| Compound | Space group | Method | Energy of formation [eV per atom] | measured |
|---|---|---|---|---|
| In1 Nb1 Ta2 | No. 123 | r²SCAN | -0.02 | - |
| Ba3Cu3Sc3InO12 | I222 | r²SCAN+U | -2.64 | - |
| Ag1 Al1 F6 Hg1 | No. 163 | r²SCAN | -2.48 | - |
| C<sub>16</sub>H<sub>22</sub>N<sub>8</sub>NiO<sub>10</sub> | No. 2 | r²SCAN+rVV10 | -0.42 | - |
| Ac1 K1 S3 Zn1 | No. 11 | r²SCAN+rVV10 | -1.70 | - |
| Nb1 V3 W2 | No. 65 | r²SCAN | -0.03 | - |
| Bi4 Sr1 Ti3 | No. 69 | r²SCAN+rVV10 | -0.52 | - |
| Ir1 Sr4 | No. 43 | r²SCAN | -0.16 | - |
| ordered Hf<sub>0.5</sub>Ti<sub>0.5</sub>O<sub>2</sub> | No. 88 | r²SCAN | -3.54 | HfTiO4 (orthorhombic alpha-PbO2 type, disordered, Pbcn): formation enthalpy -2034 kJ/mol (powder, 298 K, oxide-melt solution calorimetry with tabulated oxide enthalpies) |
| Au2 Sn1 Sr1 | No. 62 | r²SCAN | -0.63 | - |
| I3 La5 Si5 | No. 12 | r²SCAN+rVV10 | -1.16 | - |
| Ga1 Mg5 Sn6 | No. 65 | r²SCAN | -0.03 | - |
| Ca3 Cr2 H12 | No. 164 | r²SCAN | -0.37 | - |
| K2 Se2 Sn1 Te1 | No. 2 | r²SCAN+rVV10 | -0.95 | - |
| Hf1 Mg5 | No. 123 | r²SCAN | 0.05 | - |
| CuSeO4 | C2221 | r²SCAN | -0.64 | CuSeO4 (phase not stated): formation enthalpy -114.36 kcal/mol, or -0.82652 eV/atom (298 K) |
| Cu1 Mg2 Pt1 | No. 47 | r²SCAN | -0.48 | - |
| C<sub>8</sub>H<sub>13</sub>ClN<sub>2</sub>O<sub>4</sub>Pd | No. 11 | r²SCAN+rVV10 | -0.08 | - |
| BaCuTe2 | P4/nmm | r²SCAN+rVV10 | -1.08 | - |
| C<sub>20</sub>H<sub>12</sub>O<sub>5</sub>W | No. 2 | r²SCAN+rVV10 | -0.12 | - |
| C<sub>12</sub>H<sub>22</sub>Si<sub>2</sub> | No. 14 | r²SCAN+rVV10 | -0.16 | - |
| Ba2 Mg1 Sr2 | No. 139 | r²SCAN | -0.02 | - |
| Ba3 Np1 O6 | No. 12 | r²SCAN | -3.19 | Ba3 Np1 O6 (phase not stated): formation enthalpy -3085.6 kJ/mol (single crystal, 298 K) |
| Li1 O8 Ta3 | No. 51 | r²SCAN | -3.01 | - |